Computed values

RhCo3Ag2 in P1 by HSE12s => DOS near EF (about ±0.4 eV) 0.328 states/eV per atom, spin polarisation near the Fermi level -27.59 %
tetragonal Pt₃Ag₂(101) surface in #139, 8.3 Å film by EAM (force field) => surface formation energy 1.92 J/m^2
tetragonal BaCo₂N₂ in #140 by DFT (r2SCAN) => unit-cell edge length a 6.024 Å, lattice constant c 9.023 Å, density 5.746 g/cc, nearest-neighbor distance averaged over all atoms 2.028 Å, shortest interatomic distance d_min 1.738 Å
MgZn2S2Se in Cm, neutral S-on-Se antisite, 36-atom cell by DFT (LDA) => theoretical max. energy gap near EF 2.118 eV, theoretical HOMO-LUMO energy gap ΔEHL 2.118 eV
chalcopyrite ZnGeP₂, Sn_Ge, 1 in 16 by vdW-DF (remark: doubtful: it includes the strain energy of another functional's geometry) => energy of substitution 0.16 eV
Ba5Nb4O15 in P-3m1, Mn substituting for Nb (3-fold site), 1 in 4 by SCAN => theoretical max. energy gap near EF 2.010 eV, theoretical HOMO-LUMO energy gap ΔEHL 0.000 eV; vs lab value: undoped Ba5Nb4O15 (P-3m1): band gap = 3.91 eV (powder, diffuse reflectance onset)
tetragonal U₂O₂Te(101) surface in #139, 7.4 Å film by PBEsol+SOC => magnetic moment 1.05 μB per atom
orthorhombic Bi₂SiO₅ in #36 by GW (G₀W₀@HSE06) => theoretical max. energy gap near EF 4.485 eV, theoretical HOMO-LUMO energy gap ΔEHL 4.485 eV
orthorhombic ordered Hf₀.₆Ti₀.₄C in #71 by DFT (r2SCAN) => volume per atom 11.6 Å³/atom
monoclinic SrCd₂SbBi in #8 by DFT (r2SCAN) => unit-cell edge length a 8.318 Å, b 4.806 Å, lattice constant c 7.941 Å, density 6.728 g/cc, nearest-neighbor distance averaged over all atoms 3.027 Å, average distance between Cd and its 4 nearest neighbours 2.956 Å
monoclinic TaMo₂Si₆(001) surface in #12, 9.0 Å film by BEEF-vdW => theoretical band gap 0.00 eV
orthorhombic Cs₂ZrO₃ in #63 by AM05 => theoretical max. energy gap near EF 3.972 eV, theoretical HOMO-LUMO energy gap ΔEHL 3.972 eV
tetragonal Ca₄ZnO₅(100) surface in #79, 11.0 Å film by DFT (PBEsol) => EA 1.59 eV
cubic IrO₂ in #205, Si_O, 1 in 32 by DFT (r2SCAN) => unit-cell edge length a 4.919 Å, mean dopant-site bond length (CN = 3) 2.054 Å, change in cell volume per atom 2.307 %
tetragonal MgY₂CrB in #123 by SCAN+rVV10 => DOS near EF (about ±0.4 eV) 0.728 states/eV per atom, spin polarisation near the Fermi level -36.88 %, largest local magnetic moment (spin contribution) 3.316 Bohr magnetons
tetragonal Nb₂WCo₉ in #123, Mo_Nb, 1 in 8 by SG4 => DOS near EF (about ±0.4 eV) 0.948 states/eV per atom
hexagonal LaAu₃ in #194 by DFT (r2SCAN) => formation enthalpy -0.74 eV per atom
Ru2Al3 in I4/mmm, Cr substituting for Ru, 1 in 10 by hybrid DFT (HSE06) => energy of substitution 1.66 eV
Hf12ZrAl3 in P4/mmm, neutral Hf vacancy (site 1 of 5), 32-atom cell, from the pure elements by rMS-RPBEl (remark: doubtful: it includes the strain energy of another functional's geometry) => E_f 2.35 eV
monoclinic ScHf₅C₆(010) surface in #12, 9.8 Å film by PET-OMat-S (machine-learned potential) => surface formation energy 3.27 J/m^2
hexagonal MgNi₃(0001) surface in #194, 8.2 Å film by DFT (PBEsol) => vacuum work function 4.48 eV
rhombohedral NaSc₂BiO₆ in #146 by hybrid DFT (HSE06) => theoretical HOMO-LUMO energy gap ΔEHL 3.508 eV
Ca6TaO8 in Fm-3m by DFT (PBEsol) => formation enthalpy -2.99 eV per atom
monoclinic Pd₄CuIn in #12, Li_Pd (next to 2 Cu, 3 In and 7 Pd), 1 in 24 by hybrid DFT (HSE06) => energy of substitution -0.52 eV